crystal  symmetry  lab value  theory  computed VBM–CBM gap [eV]
beta-BiI  -  band gap 0.12 eV (at 316 K, by angle-resolved photoemission, on a single crystal)  DFT-HSE06  1.12
orthorhombic IrAsTe  Pmn21  -  DFT-HSE06  0.71
orthorhombic NaLi2F3  Cmc21  -  DFT-HSE06  8.78
orthorhombic BaLuCuS3  Cmcm  -  DFT-r2SCAN  1.37